Within r²SCAN, As1 Gd1 S1 (space group #62) is found to have a rigidity modulus of 58 GPa and a Young's modulus of elasticity of 142 GPa. Within r²SCAN, As2 Ba1 Zn2 (space group #164) is found to have a rigidity modulus of 35 GPa and a Young's modulus of elasticity of 87 GPa. As1 K1 Mn4 Sb2 (space group #123) was studied in PBE, where its ΔHf equals -0.08 eV/atom. Within r2SCAN+U, F3 Mn2 O1 (space group #2) is found to have a maximum local magnetic moment of 4.21 μ_B, a μ_0M_s of 0.00 T and an E(lowest non-FM order) − E(FM) of -6 meV per magnetic atom. ordered Cs0.25Li0.75N3 (space group #5) was studied in r²SCAN, where its net magnetization equals 0.00 μB/atom. Within r²SCAN, Li1 Se2 Tl1 Zn1 (space group #156) is found to have a relative mass loss Δm/m0 for the first Se removal step of 9.1 %. C6 Cs2 Cu1 Fe1 N6 (space group #225) was studied in r2SCAN+rVV10, where its net magnetization equals 0.06 μB/atom. La2RhSiP (space group P4/nmm) was studied in r²SCAN, where its theoretical density equals 6.00 g/cm3, its E_hull (compound itself excluded from the hull) equals 22 meV atom⁻¹, its atomisation energy per atom equals 5.61 eV/atom and its N(EF) equals 0.38 per eV per atom. Ba2 Cl3 Se1 (space group #139) was studied in r²SCAN, where its theoretical density equals 3.86 g/cm3, its E_hull (compound itself excluded from the hull) equals 78 meV atom⁻¹ and its atomisation energy per atom equals 4.29 eV/atom. Within r²SCAN, rock-salt titanium(IV) carbide is found to have a mean atomic volume of 10.2 A^3/atom. Experimentally, it has a volume of 10.13 Å³/atom (diffraction). Within r²SCAN, K2MgH4 (space group I4/mmm) is found to have a mean atomic volume of 15.6 A^3/atom. In the lab, it shows a volume of 15.82 Å³/atom (diffraction). Within r²SCAN, Ba1 Lu2 O5 Zn1 (space group #127) is found to have a theoretical density of 8.88 g/cm3, an E_hull (compound itself excluded from the hull) of 120 meV atom⁻¹ and an atomisation energy per atom of 5.96 eV/atom.